Calculated properties

DFT-LDA gives Zn3MgS4 [P-43m] (-1.5% biaxial strain in the (001) plane) a computed direct gap Eg,dir of 2.351 eV. Experimentally, Zn0.75Mg0.25S (alloy, P63mc) has a band gap of 3.95 eV (film, 300 K, optical transmission).